Within r²SCAN, SnGe3Se4 in Pm, #6 is found to have a CBM effective mass of 0.23 m₀.
Within GFN1-xTB (tight binding), zinc-blende indium(III) arsenide in F-43m, #216 ([001] axis strained uniaxially by -1%) is found to have a strain energy per atom of 0.200 meV atom⁻¹ and a uniaxial normal stress (compression negative) of -0.228 GPa.
Within PBEsol, NaLiAs2Se4 in Cm, #8 (uniaxial [010] strain of +2%, laterally clamped) is found to have a strain energy per atom of 2.407 meV atom⁻¹ and a uniaxial normal stress (compression negative) of 1.826 GPa.
Within PET-MAD-S 1.6 (machine-learned potential), SrLa2P2Cl2 in Cc (+1% biaxial strain in the (001) plane) is found to have a volume per atom of 27.0 Å^3/atom.
SrBiFeMnO6 in R3, #146 was studied in PBE (remark: doubtful), where its calculated E_g equals 0.20 eV.
SnSi5Ge6 in Pmm2, #25 was studied in SevenNet-0 (machine-learned potential), where its volume per atom equals 22.9 Å^3/atom.
β-silver(I) telluride in P21/c, #14 ((001)-plane biaxial strain: +0.75%) was studied in PBEsol, where its volume per atom equals 22.0 Å^3/atom. Experimentally, unstrained Ag2Te (P21/c) has a volume of 22.58 Å³/atom (295 K, diffraction).
Y2VCrO6 in P4/mmm, #123 (in the Nd2VCrO6 lattice) was studied in PBE, where its density of electronic states g(E) within roughly 0.2 eV on either side of the Fermi level equals 0.392 states/eV per atom, its spin polarisation of the electronic states near the Fermi level equals 56.93 % and its highest spin moment of any atom equals 2.604 Bohr magnetons.
MgMn2Te3 in P-3m1, #164 was studied in PBE, where its highest spin moment of any atom equals 4.219 Bohr magnetons.
Within GW (G0W0 from PBE), hexagonal boron nitride (0.5 GPa) is found to have a calculated smallest direct gap of 4.873 eV. In the lab, BN (hexagonal layered, P63/mmc) shows a smallest direct gap of 6.36 eV (film, 300 K, photocurrent excitation spectroscopy).
In2CN in R-3m, #166 was studied in MACE-MPA-0 (machine-learned potential), where its C44 equals 46.67 GPa, its Poisson's ratio ν_H in the Hill approximation equals 0.306, its aggregate compressional wave velocity V_P equals 4.700 km/s, its S-wave velocity of the polycrystalline material equals 2.483 km/s and its Debye temperature from elastic constants equals 346.7 K.
Cu4ICl3 in P-43m, #215 ((111)-plane biaxial strain: -2%) was studied in PBE0 (remark: doubtful: the pseudopotential, basis or grid may have caused an error), where its calculated smallest direct gap equals 2.293 eV.
Within PW91, LaHg2 in P6/mmm, #191 is found to have a volume per atom of 27.1 Å^3/atom. When LaHg2 (P6/mmm) is measured, the volume is 25.83 Å³/atom (diffraction).
Within PBEsol, BaSrBi4O12 in P2/m, #10 is found to have a calculated E_g of 1.45 eV.
YGaAl2O6 in R32, #155 was studied in PBEsol, where its formation enthalpy equals -2.88 eV/atom.
normal spinel magnesium orthostannate in Fd-3m, #227 was studied in PBE, where its formation enthalpy equals -2.26 eV/atom.